First-principles data

WS2 (P63/mmc), sheet, 2 layers by DFT (r2SCAN) → CBM depth below vacuum 3.96 eV [experiment: WS2 (R3m): electron affinity = 3.62 eV (film, 1 layer, inverse photoemission with UPS)]
Ce1 Co2 Si2 (I4/mmm), La at the Ce position (La_{Ce}), 1/5 substitution by DFT (r2SCAN) → ΔE_sub 0.29 eV
Mg1 Zr1(11-20) surface (R-3m), t_film = 10.6 Å by r2SCAN+rVV10 (remark: doubtful: it includes the strain energy of another functional's geometry) → E_surf 1.56 J/m^2
Ag2GeS3 (Cmc21), (010) surface, 3.5 Å film by DFT (PBEsol) → CBM depth below vacuum 3.75 eV